Computed values

nickel(IV) oxide (NiO₂) (space group P6₃mc), sheet, thickness of 3 layers
functional: rVV10
electron affinity: 7.22 eV

HfTa₂SnSe₈ (space group P2/m)
functional: r²SCAN+D3(BJ)
density of states within about 0.4 eV of the Fermi level: 0.217 states/eV per atom

Mg3Y3PdCuGa (space group P-6)
functional: r²SCAN-L
density of states within about 0.4 eV of the Fermi level: 0.718 states/eV per atom

CaWO4 (space group C2/c), Mg substituting for Ca, 1 in 4
functional: DFT-HSE06
calculated widest gap near the Fermi level: 5.537 eV
calculated gap between filled and empty levels: 5.537 eV

Fe₃CoB₂ (space group Fmm2)
functional: DFT-r2SCAN
density: 7.630 g/cm³
mean distance to the nearest neighbour: 2.140 Å
lattice constant a: 4.192 Å
lattice constant b: 7.175 Å
lattice constant c: 7.181 Å
mean distance from Fe to its 15 nearest neighbours: 2.490 Å

MnIrCl₆ (space group C2), sheet, thickness 1 layer
functional: r²SCAN+rVV10
mean distance to the nearest neighbour: 2.341 Å
height between the outermost atoms: 2.823 Å
lattice constant a: 6.069 Å
lattice constant b: 10.34 Å

(110)-oriented Mg₅ZnO₆ surface (space group P4̄m2), 4.0-Å-thick slab
functional: DFT-PBEsol
ionization energy: 4.60 eV

Au₃Sn₂Sb₂ (space group P1̄)
functional: DFT-PBEsol
lattice constant a: 4.359 Å
lattice constant b: 6.728 Å
lattice constant c: 6.803 Å
density: 10.69 g/cm³
mean distance to the nearest neighbour: 2.738 Å
mean distance from Au to its 7 nearest neighbours: 2.833 Å

CsLiCdSe₂ (space group I4̄m2)
functional: N12
hole mass (harmonic mean over directions): 0.638 m_e
shear modulus (Hill average): 13.46 GPa
Young's modulus (Hill average): 33.52 GPa
Poisson's ratio (Hill average): 0.245
longitudinal speed of sound in a polycrystal: 2.881 km/s
transverse speed of sound in a polycrystal: 1.675 km/s

V₂Se₃SN₆Cl₄ (space group P1)
functional: PET-OMat-S+D3(BJ) (machine-learned potential)
formation energy: -0.24 eV/atom

Sc₃Cu₃SiGe₂ (space group P31m), Pt replacing Cu, 1 of 9 replaced
functional: HSE12
density of states within about 0.4 eV of the Fermi level: 0.162 states/eV per atom

valentinite (diantimony trioxide), (001)-oriented surface, 10.8-Å-thick slab
functional: DFT-r2SCAN
calculated band gap: 2.08 eV
measured: Sb2O3 (Pccn): optical gap = 3.32 eV (taking the transition as direct, at an unstated temperature, by diffuse reflectance, on a powder)

RbMnCl₂Br (space group I4/mcm), neutral vacant Rb site, 40-site supercell, all Δμ = 0 relative to the elemental phases
functional: DFT-PBEsol
formation energy: 4.05 eV

MnMo₅Ru₂C₄N₄ (space group P3m1), closely spaced impurity pair
functional: DFT-HSE06
remark: doubtful: it includes the strain energy of another functional's geometry
interaction energy of the pair (negative for attraction): -1.055 eV

(110)-oriented Sr₂AgZn surface (space group P4/mmm), 10.9-Å-thick slab
functional: DFT-r2SCAN
density of states within about 0.2 eV of the Fermi level: 0.811 states/eV per atom

(100)-oriented Sr₃BiS₄ surface (space group I4/mmm), 9.0-Å-thick slab
functional: DFT-r2SCAN
density of states within about 0.2 eV of the Fermi level: 0.111 states/eV per atom

V4AgS8 (space group I-4m2), (001) surface, 14.4 Å film
functional: DFT-PBEsol
work function: 5.44 eV

HfTi₂SnS₈ (space group P2/m), neutral vacant S site (next to 2 Sn and 1 Ti), 24-atom simulation cell
functional: HSE06+D3(BJ)
calculated gap between filled and empty levels: 0.000 eV

(110)-oriented caesium silver iron chloride double perovskite surface, 14.3-Å-thick slab
functional: DFT-HSE06
remark: not the ground state
electron affinity: 4.88 eV

dibarium germanate (Ba₂GeO₄) (space group I4/mmm), (001)-oriented surface, 19.4-Å-thick slab
functional: MS-PBEl
electron affinity: 0.67 eV

SrPtZn (space group P6̄m2)
functional: DFT-PBEsol
bulk modulus: 66 GPa

Ge4Sb4S5Te5 (space group P1), Se substituting for S (site 4 of 5), 1 in 10
functional: DFT (LDA)
remark: doubtful: it includes the strain energy of another functional's geometry
substitution energy: 0.12 eV

Pt3CuNiAl3 (space group I4mm)
functional: DFT-PBEsol
volume: 13.9 Å³/atom

TiMnRhGe (space group F4̄3m)
functional: DFT-r2SCAN
elastic constant C44: 117.3 GPa
Poisson's ratio (Hill average): 0.277
longitudinal speed of sound in a polycrystal: 6.552 km/s
transverse speed of sound in a polycrystal: 3.640 km/s
elastic Debye temperature: 511.9 K